Computed values

## Pb2Zn3STe4 [R3m, no. 160]
PBEsol results
mean atomic volume: 31.5 Å3/atom

## Zr3PtCu2Al3 [P-62m]
HSE12s+SOC results
N(E) within ~0.2 eV of EF: 0.398 states/eV per atom

## Mg2GeO4 [Fd-3m], +3% uniaxial strain along [001]
r2SCAN results
frequency of the lowest Γ-point optical mode (negative values denote imaginary frequencies): 199.2 1/cm

## Sc2CS [R3m, no. 160]
mBJ results
computed direct gap Eg,dir: 1.231 eV

## CaZnAsF [P4/nmm, no. 129]
rev-vdW-DF2 results
computed direct gap Eg,dir: 1.069 eV

## Nb4WMo [P-3m1, no. 164]
PBEsol results
remark: without LO-TO splitting
highest optical phonon frequency at Γ: 252 1/cm

## SrMgCdN2 [I4mm]
LDA results
formation energy: -0.41 eV atom⁻¹

## Cu3AsTe2Se2 [C2, no. 5]
r2SCAN results
N(E) within ~0.2 eV of EF: 0.295 states/eV per atom

## Cs2PbCl2Br2 [I4/mmm, no. 139]
r2SCAN results
average electron effective mass: 0.34 m_0

## MgZn4SeTe4 [Imm2], +2.4% uniaxial strain along [001]
MACE-MPA-0 (machine-learned potential) results
mean atomic volume: 29.6 Å3/atom

## MnRe3Ga4Si4 [I4mm, no. 107], -1.5% axial strain in the [110] direction
HSE06 results
computed direct gap Eg,dir: 1.146 eV

## Sc3GaO [P6_3/mmc, no. 194]
PBEsol results
remark: doubtful: the average over energy may be far from the value at the Fermi level itself, and can even change the other way
N(E) within ~0.2 eV of EF: 1.039 states/eV per atom

## RbKAuP [P2_1/m, no. 11]
PBEsol results
remark: doubtful
ε∞ (isotropic average): 6.965
polarization-averaged long-wavelength refractive index: 2.639

## Cu2CdCl4 [P-42m, no. 111], cell parameters taken from Cu2ZnCl4
r2SCAN+D3(BJ) results
remark: without LO-TO splitting
highest optical phonon frequency at Γ: 302 1/cm

## MgNi2P2 [I4/mmm, no. 139]
optPBE-vdW results
remark: without LO-TO splitting
highest optical phonon frequency at Γ: 463 1/cm

## ceria (CeO2), +0.5% isotropic strain within the (111) plane
LAK results
mean atomic volume: 13.9 Å3/atom
measured: unstrained CeO2 (Fm-3m): volume 13.19 Å³/atom (295 K, diffraction)

## Ti5Mn3Ge4 [C2/m, no. 12]
r2SCAN results
remark: doubtful
formation energy: -0.55 eV atom⁻¹

## Ir3Mg [Cmmm]
HSE06 results
shear sound speed (polycrystalline): 2.924 km s⁻¹
Debye characteristic temperature from elastic data: 399.9 K

## Lu2AsTe [R-3m]
r2SCAN results
remark: without LO-TO splitting
highest optical phonon frequency at Γ: 202 1/cm

## NbWTiO9 [P3m1, no. 156], cell parameters taken from NbWIrO9
r2SCAN results
computed band-gap energy: 0.00 eV

## Ag4SiGeTe6 [Cm, no. 8]
PET-OMat-S (machine-learned potential) results
frequency of the lowest Γ-point optical mode (negative values denote imaginary frequencies): 24.86 1/cm

## Hg3ZnS4 [Amm2, no. 38], at 2 GPa
r2SCAN results
remark: without LO-TO splitting
highest optical phonon frequency at Γ: 317 1/cm

## TiVRu2N2 [Imm2, no. 44]
HSE06 results
mean atomic volume: 11.0 Å3/atom

## GdFe2Si2 [I4/mmm]
PET-OMat-S (machine-learned potential) results
mean atomic volume: 15.2 Å3/atom

## Ta4Nb4NiPd3 [I4mm, no. 107]
AM05 results
computed band-gap energy: 0.00 eV

## RuB [P-6m2, no. 187]
r2SCAN results
elastic modulus C13: 167.2 GPa
elastic modulus C33: 761.0 GPa
elastic modulus C44: 169.1 GPa
Hill-averaged Poisson ratio: 0.252
vL (polycrystal): 7.941 km s⁻¹
shear sound speed (polycrystalline): 4.572 km s⁻¹

## YHCl2 [P6_3/mmc, no. 194]
optB88-vdW results
mean atomic volume: 19.4 Å3/atom

## K3TaSeTe3 [R3m, no. 160]
PBEsol results
computed direct gap Eg,dir: 1.269 eV

## SbO2F [Cc, no. 9]
r2SCAN+D3(BJ) results
frequency of the lowest Γ-point optical mode (negative values denote imaginary frequencies): 174.4 1/cm

## B12SiC [R3m, no. 160]
RPA@r2SCAN results
formation energy: 0.01 eV atom⁻¹

## Na2CdSiSe2Te2 [C2, no. 5]
SevenNet-0+D3(BJ) (machine-learned potential) results
frequency of the lowest Γ-point optical mode (negative values denote imaginary frequencies): 36.14 1/cm

## Y4PdZn2Al [R-3m, no. 166]
vdW-DF-C09 results
remark: doubtful: it includes the strain energy of another functional's geometry
formation energy: -0.52 eV atom⁻¹